orthorhombic Ti2HfCN2 (Imm2) | GGA-PBEsol | atomic volume 10.3 A^3/atom
cubic Mg3CTe (Pm-3m), neutral C vacancy (V_C), 35-atom supercell, referenced to the pure elements | GGA-PBE (remark: doubtful: it includes the strain energy of another functional's geometry) | E_form 1.55 eV
orthorhombic NbRu3Al2(010) (Cmmm), 12.7 Å thick film | PET-OMat-S (machine-learned potential) | surface formation energy 2.10 J m⁻²
willemite-II Si3N4 (I-43d), C-for-N substitution (C_N), 1 of 16 replaced | SCAN | cell spin magnetic moment 1 Bohr magnetons | largest atomic spin magnetic moment 0.385 Bohr magnetons
cubic ordered Al0.75Ga0.25As (P-43m) | PET-OMAD-S (machine-learned potential) | compression modulus 66 GPa
RbBe2BO3F2 (R32), neutral F vacancy, 36-atom cell | HSE06@PBE | calculated width of the largest electronic gap close to E_F 5.661 eV | calculated energy gap between occupied and unoccupied states 1.406 eV | cell spin magnetic moment 1 Bohr magnetons | largest atomic spin magnetic moment 0.067 Bohr magnetons [observed: undoped RbBe2BO3F2 (R32): optical gap 8.18 eV (UV absorption edge)]
FeB4 (Pnnm), (010) surface, 7.9 Å film | GGA-PBEsol (remark: doubtful) | electron work function 5.83 eV
AgSe (C2/c), (010) surface, 8.2 Å film | LDA | electronic density of states at the Fermi level N(E_F) 0.662 states/eV per atom
tetragonal ordered InSb0.25As0.25P0.5 (P-42m) | LDA (remark: doubtful) | arithmetic mean of the Voigt and Reuss shear moduli 23.00 GPa | polycrystalline Young's modulus (Hill) 61.21 GPa | Hill-averaged Poisson ratio 0.330 | Vickers hardness predicted by an empirical model 3.474 GPa | polycrystalline longitudinal sound velocity 4.107 km/s | S-wave velocity of the polycrystalline material 2.067 km/s
monoclinic Al2Se3 (Cc), neutral Se vacancy (V_Se) (site 1 of 3), 30-site supercell, μ_Al at the Al-rich limit | PBE+D3(BJ) (remark: doubtful: it includes the strain energy of another functional's geometry) | E_form 0.83 eV
tetragonal Y2PCl3 (P4/mmm), S-for-P substitution (S_P), 1 of 4 replaced | GGA-PBEsol | D(E) averaged from about 0.4 eV below to about 0.4 eV above E_F 0.132 states/eV per atom
rhombohedral K4BePAs (R3m), neutral As vacancy (V_As), 28-atom supercell, referenced to the pure elements | LDA (remark: doubtful: it includes the strain energy of another functional's geometry) | E_form 3.26 eV